1T-CrTe₂ was studied in optB88-vdW, where its compressional wave velocity v_p equals 3.07 km s⁻¹, its transverse speed of sound equals 1.63 km s⁻¹ and its Debye temperature equals 179 K.
Within r2SCAN, fcc Au is found to have a compressional wave velocity v_p of 3.10 km s⁻¹, a transverse speed of sound of 0.997 km s⁻¹ and a Debye temperature of 129 K. When Au (Fm-3m) is measured, the longitudinal speed of sound is 3.24 km/s (polycrystal, 295 K), the transverse speed of sound is 1.2 km/s (polycrystal, 295 K) and the Debye temperature is 170 K (approximate).
tetragonal PtHg₂ in P4/mmm, No. 123 was studied in r2SCAN+D3, where its compressional wave velocity v_p equals 3.14 km s⁻¹, its transverse speed of sound equals 1.43 km s⁻¹ and its Debye temperature equals 168 K. Experiment gives it a Debye temperature of 167 K (tetragonal, from recoil-free fraction, two-phase HgPt + Hg2Pt sample, 199Hg Mössbauer spectroscopy).
hexagonal Co₂Al₅ in P6₃/mmc, No. 194 was studied in PBE+D3, where its compressional wave velocity v_p equals 7.65 km s⁻¹, its transverse speed of sound equals 4.55 km s⁻¹ and its Debye temperature equals 632 K. When it is measured, the Debye temperature is 601 K (single crystal, calorimetric, relaxation calorimetry).
Within r2SCAN, V2AlC MAX phase in P63/mmc is found to have a compressional wave velocity v_p of 8.66 km s⁻¹, a transverse speed of sound of 5.29 km s⁻¹ and a Debye temperature of 763 K. As measured, it has a longitudinal speed of sound of 7.989 km/s (polycrystal, ultrasonic speeds of sound), a transverse speed of sound of 4.91 km/s (by ultrasonic pulse echo, on a polycrystal) and a Debye temperature of 696 K (211 MAX phase, from elastic constants).
Within r2SCAN, B1 AgCl is found to have a compressional wave velocity v_p of 3.32 km s⁻¹, a transverse speed of sound of 1.22 km s⁻¹ and a Debye temperature of 147 K. When it is measured, the longitudinal speed of sound is 3.114 km/s (rock salt, 295 K, Hill average of single-crystal elastic constants, ultrasonic pulse), the transverse speed of sound is 1.206 km/s (rock salt, 300 K, Hill average of single-crystal constants, ultrasonic pulse) and the Debye temperature is 183 K (298 K, calorimetric, fitted to room-temperature data).
Within vdW-DF-cx, ferroelectric LiTaO₃ in R3c, No. 161 is found to have a compressional wave velocity v_p of 5.81 km s⁻¹, a transverse speed of sound of 3.47 km s⁻¹ and a Debye temperature of 521 K. Measurements on LiTaO3 (R3c) find a longitudinal speed of sound of 6.19 km/s, a transverse speed of sound of 3.6 km/s and a Debye temperature of 452 K (single crystal, diffraction).
chalcopyrite CuGaSe2 in I-42d was studied in LAK, where its compressional wave velocity v_p equals 4.56 km s⁻¹, its transverse speed of sound equals 2.53 km s⁻¹ and its Debye temperature equals 292 K. In the lab, it shows a Debye temperature of 275 K (chalcopyrite).